Calculated properties

Within PBE, monoclinic W7Mo (C2/m) (-0.8% axial strain in the [010] direction) is found to have a lattice constant a of 5.520 Å, a lattice constant b of 8.918 Å, a lattice constant c of 5.524 Å, a density of 17.92 g/cm³, a mean distance to the nearest neighbour of 2.739 Å and a shortest distance from W to its first shell of neighbours of 2.739 Å.

Within PBE, Nd4Mn2CoGa16 (P4/mmm) is found to have a lattice constant a of 6.162 Å and a lattice constant c of 11.49 Å.

monoclinic Cd10SSe9 (Cm) (shear strain of +1.5% between the [010] and [100] directions) was studied in PBEsol, where its mean electron effective mass equals 0.05 m_e.

Within AM05, orthorhombic HfTiZr2O8 (C222) is found to have a theoretical band gap of 2.99 eV.

hcp Sc (P63/mmc) (+2.25% biaxial strain in the (10-10) plane) was studied in MACE-MPA-0 (machine-learned potential), where its energy relative to the unstrained cell equals 6.948 meV/atom and its mean in-plane stress, positive in tension equals 1.984 GPa.

Within GFN1-xTB (tight binding), hexagonal ZrWS4 (P-6m2) (remark: doubtful: it relaxed to a cell whose proportions differ from the given one's by over 8%) is found to have a theoretical band gap of 0.06 eV.

cubic perovskite PbMoO3 (at the lattice parameters of BaMoO3) was studied in PET-MAD-S 1.6 (machine-learned potential), where its shear modulus (Hill average) equals 49.74 GPa, its Young's modulus (Hill average) equals 135.6 GPa, its elastic constant C11 equals 238.4 GPa, its elastic constant C12 equals 129.0 GPa, its elastic constant C44 equals 46.69 GPa and its Poisson's ratio (Hill average) equals 0.363.

Within PBEsol, rhombohedral RbNaF2 (R-3m) is found to have a density of 3.603 g/cm³, a mean distance to the nearest neighbour of 2.498 Å, a lattice constant a of 3.593 Å, a lattice constant c of 18.11 Å and a mean distance from the Rb site to its 6 nearest neighbours of 2.726 Å.

rhombohedral LiYNCl (R3m) was studied in PET-OMat-S+D3(BJ) (machine-learned potential), where its elastic constant C44 equals 19.98 GPa.

trigonal ZrSn4S8Se2 (P3m1) (under biaxial strain of +0.5% in the (0001) plane) was studied in PBE+D3(BJ), where its hole mass (harmonic mean over directions) equals 0.621 m_e, its energy relative to the unstrained cell equals 0.481 meV/atom and its mean in-plane stress, positive in tension equals 0.706 GPa.

Within PBEsol, InCu3O2 (R-3m) (at 7.5 GPa) is found to have a lowest optical phonon at the zone centre (negative if imaginary) of 65.67 cm⁻¹.

Within PBEsol, monoclinic KLiH2O2 (Pm) is found to have a formation energy of -1.44 eV/atom.

Within PBE, orthorhombic CsGeI2Br (Pmmm) (under biaxial strain of -1% in the (001) plane) is found to have a theoretical smallest direct gap of 1.788 eV.

Within HSE06@PBE, monoclinic zinc germanium dinitride (ZnGeN2) (P2_1/c) (+1% axial strain in the [100] direction) is found to have a theoretical band gap of 2.75 eV. In experiments on unstrained ZnGeN2 (Pna21), the band gap is 3.2 eV (powder, diffuse reflectance at room temperature).

tetragonal MnFe4 (I4/mmm) (under biaxial strain of +1% in the (001) plane) was studied in PBE (remark: doubtful), where its lattice constant a equals 2.471 Å, its lattice constant c equals 18.80 Å, its density equals 8.055 g/cm³, its mean distance to the nearest neighbour equals 2.471 Å, its shortest distance from Mn to its first shell of neighbours equals 2.471 Å and its longest distance from Mn to its first shell of neighbours equals 2.492 Å.

tetragonal GeSi3 (P-4m2) was studied in PBE, where its elastic Debye temperature equals 519.9 K.

Within rVV10, orthorhombic copper difluoride (CuF2) (Pbca) (+1% axial strain in the [100] direction) is found to have a net magnetic moment of 0.00 μB/atom.

Sn5S3Se7 (Cm) (+2.4% biaxial strain in the (010) plane) was studied in PET-OMat-S+D3(BJ) (machine-learned potential), where its energy relative to the unstrained cell equals 6.345 meV/atom and its mean in-plane stress, positive in tension equals 1.648 GPa.

Within PBEsol, Sr2RhO2S2 (I4/mmm) is found to have a density of 5.199 g/cm³, a mean distance to the nearest neighbour of 2.331 Å, a lattice constant a of 4.061 Å, a lattice constant c of 14.50 Å and a mean distance from the Rh site to its 4 nearest neighbours of 2.030 Å.

monoclinic SnSi9 (Cm) was studied in SCAN, where its volume equals 21.2 Å³/atom.

BaSrTi2O6 (Fm-3m) (on the lattice of BaSrZr2O6) was studied in rSCAN, where its theoretical band gap equals 1.79 eV. Experiment gives Ba0.5Sr0.5TiO3 (alloy, Pm-3m) an optical gap of 3.05 eV (film, spin-coated at 5500 rpm on Si, annealed at 850 C, Tauc plot from reflectance).

rhombohedral Li4TaCo3O8 (R-3m) was studied in PBEsol, where its lattice constant a equals 5.823 Å, its lattice constant c equals 14.67 Å, its density equals 5.937 g/cm³, its mean distance to the nearest neighbour equals 2.026 Å, its shortest distance from Li to its first shell of neighbours equals 2.073 Å and its longest distance from Li to its first shell of neighbours equals 2.164 Å.

Within B3LYP, rhombohedral B2NP (R3m) (under biaxial strain of -2% in the (0001) plane) is found to have a theoretical smallest direct gap of 2.925 eV.

rhombohedral NiPd (R-3m) was studied in PBE, where its volume equals 13.4 Å³/atom.